Q: What does DFT-PBEsol give for Ba3As2O8 (R-3m)?
A: The E_f is -2.38 eV per atom.
In experiments on it, the formation enthalpy is -3421.7 kJ/mol, or -2.728 eV/atom (298.15 K).

Q: What does AM05 give for CaAu2Cd intermetallic (Fm-3m, no. 225)?
A: The calculated electronic band gap is 0.00 eV.

Task: estimate the DFT (LDA) result for the (010) surface plane of CsI3 (cesium iodide) (Pnma, no. 62) (17.0 Å slab).
Answer: electron affinity χ 4.16 eV

Q: What does HSE03 give for the SC16 GaAs (001) surface (10.6 Å slab)?
A: The calculated electronic band gap is 1.06 eV.
As measured, bulk GaAs (sphalerite, F-43m) has a band gap of 1.43 eV (at Γ).

Task: estimate the DFT-PBE result for the Pb6S3SeTe2 (100) surface (C2/m, no. 12) (6.6 Å slab).
Answer: electron affinity χ 4.36 eV

Q: What does rev-vdW-DF2 give for Te substituting for Se (next to 2 Nb and 1 W) in NbWS3Se (P1) (1 in 4)?
A: The electronic density of states near the Fermi level (within about 0.4 eV) is 0.447 states/eV per atom.

Q: What does DFT-PBE give for a (10-10) film of Pd (about 14 Å thick, with Ag for the outermost Pd)?
A: The electron work function is 4.74 eV.

Q: What does LAK give for the ordered In0.5Ga0.5As (11-20) surface (P3m1, no. 156) (8.3 Å slab) (remark: doubtful: it includes the strain energy of another functional's geometry)?
A: The surface energy per unit area is 0.49 J/m^2.

Q: What does DFT-PBEsol give for a neutral Ti vacancy in TaTiCN (P4/mmm) (32-atom cell)?
A: The electronic density of states near the Fermi level (within about 0.4 eV) is 0.330 states/eV per atom.

Task: estimate the Stillinger-Weber (force field) result for Cd4ZnS3Se2 (Imm2).
Answer: bulk modulus B 62 GPa

Q: What does PBE+rVV10L give for the (110) surface plane of ScTaGa2As2 (scandium tantalum gallium arsenide) (F222, no. 22) (8.8 Å slab) (remark: doubtful: it includes the strain energy of another functional's geometry)?
A: The surface energy per unit area is 0.86 J/m^2.

Task: estimate the DFT-PBEsol result for a Pd_Pt center in PtNiSi (platinum nickel silicide) (F-43m, no. 216) (site fraction 1/8).
Answer: a-axis lattice constant 5.478 Å, mean dopant–neighbour distance over the 4 closest atoms 2.377 Å and relative variation of the volume per atom -0.069 %

Task: estimate the SevenNet-l3i5 (machine-learned potential) result for TaNb5Fe7 (R3m).
Answer: E_f -0.18 eV per atom

Q: What does DFT-PBEsol give for a N_O center (site 3 of 3) in β-Ga2O3 (site fraction 1/18)?
A: The energy of substitution is 4.63 eV.

Q: What does DFT-PBE give for Fe3PtNi8 intermetallic (Pmmm, no. 47)?
A: The electronic density of states near the Fermi level (within about 0.4 eV) is 0.810 states/eV per atom, the spin polarization ratio near the Fermi energy is -56.57 % and the largest single-site spin moment (m_max) is 2.964 μB.

Q: What does DFT-PBEsol give for Cd substituting for Sb in sudburyite (PdSb) (P63/mmc) (1 in 16)?
A: The a-axis lattice constant is 4.072 Å, the c lattice constant is 5.584 Å, the mean dopant–neighbour distance over the 6 closest atoms is 2.793 Å and the relative variation of the volume per atom is -0.493 %.

Q: What does DFT-PBE give for the monoclinic TaTe2 (010) surface (C2/m, no. 12) (7.2 Å slab)?
A: The electron work function is 4.81 eV.

Q: What does DFT-PBEsol give for CdCrTe2 (cadmium chromium telluride) (R3m, no. 160)?
A: The volume per atom is 31.2 Å³ per atom.

Q: What does DFT-PBE give for the MnP-type IrSi (001) surface (9.5 Å slab)?
A: The calculated electronic band gap is 0.00 eV.

Task: estimate the PBE0+D3(BJ) result for the (11-20) surface of HgZnO2 (P3m1) (6.8 Å film).
Answer: electron affinity χ 4.36 eV

Task: estimate the r2SCAN+D4 result for a 2D form of rhombohedral Sb2Se3 (2 layers thick).
Answer: IP 5.37 eV
In the lab, Sb2Se3 (orthorhombic, Pbnm setting, Pnma) shows an ionisation energy of 5.13 eV ((100) face, XPS valence band edge and secondary electron cut-off).

Q: What does DFT-PBEsol give for the (010) surface plane of Ag3CuSn2 intermetallic (Immm, no. 71) (4.2 Å slab) (remark: doubtful)?
A: The electronic density of states near the Fermi level (within about 0.2 eV) is 0.350 states/eV per atom.

Task: estimate the DFT-PBEsol result for the NiAs-type CrSb (10-10) surface (10.3 Å slab).
Answer: electronic density of states near the Fermi level (within about 0.2 eV) 0.528 states/eV per atom, spin polarization ratio near the Fermi energy 39.29 % and largest single-site spin moment (m_max) 2.999 μB

Task: estimate the r2SCAN+rVV10 result for TiMo3S8 (titanium molybdenum sulfide) (P-6m2, no. 187).
Answer: electronic density of states near the Fermi level (within about 0.4 eV) 0.138 states/eV per atom